Formula	Symmetry	Functional	Maximum magnetic moment on an individual atom [Bohr magnetons]	Saturation magnetisation μ_0M_s [T]	Energy of the lowest non-ferromagnetic order relative to the ferromagnetic state [meV per magnetic atom]	experimental value
LaMnPO	No. 129	HSE06	4.09	0.00	-439	ordered moment = 3.28 μB (ZrCuSiAs type tetragonal, powder, for Mn, neutron diffraction)
CaFeSi2O6	C2/c	r2SCAN+U	3.48	0.00	-2	-